Calculated properties

Compound; Space group; Case; Method; Remark; Result; lab value
tetragonal MgS; No. 136; -; r2SCAN+D3(BJ); -; volume 23.3 Å³/atom; MgS (Fm-3m): volume 17.61 Å³/atom (diffraction)
rhombohedral Al3B2P3As2; No. 160; (0001) biaxial strain, ε = -1.5%; HSEsol; without LO-TO splitting; top optical phonon 766 cm-1; -